According to HSE06, Mn4Te3Se (I-42m) has a calculated energy gap of 2.8 eV. According to r²SCAN, V₃NiSb₄ (Cmcm) has a net spin moment of 0.0 μ_B/atom. According to HSE06, Ca₂CuZn₂Sb₃ (P6₃/mmc) has a net spin moment of 0.0 μ_B/atom. At the an optimally tuned hybrid (PBE-based, with a spin-orbit correction) level, Rb₂TeO₃ (C2/m) shows a calculated energy difference ΔE_g between the smallest direct and fundamental band gaps using the optimally tuned (OT) hybrid of 0.16 eV. According to r2SCAN+rVV10, AgTcCl₆ (P1̄) has a volume of 22 Å³/atom. According to HSE06, CsICl₂ (R3̄m) has a calculated smallest direct band-gap energy E_g,dir of 3.58 eV. According to HSE06, AgAlS₂ (P3m1) has a calculated smallest direct band-gap energy E_g,dir of 2.95 eV. Experiment gives AgAlS2 (chalcopyrite, I-42d) a band gap of 3.13 eV. At the r2SCAN+rVV10 with independent particles and HSE06's gap level, La2InSe4Cl (Pbam) (gap: HSE06, wavelength: 589, thickness: 500) shows a high-frequency dielectric constant ε_∞ in the independent-particle approximation of 8.21. According to r²SCAN, KOsO3 (P63/mmc) has a calculated smallest direct band-gap energy E_g,dir of 0.90 eV. At the r2SCAN+D4 level, AlOCl (Pmmn) shows a formation energy from the elements of -2.7 eV/atom. In experiments on AlOCl (Pmmn), the formation enthalpy is -794.8 kJ/mol (powder, 298 K, solution calorimetry). According to r²SCAN, Sr₂NbMoO₆ (P1̄) has a formation energy from the elements of -2.9 eV/atom. At the r2SCAN+rVV10 level, BaMgF₄ (Cmc2₁) shows a formation energy from the elements of -4.1 eV/atom.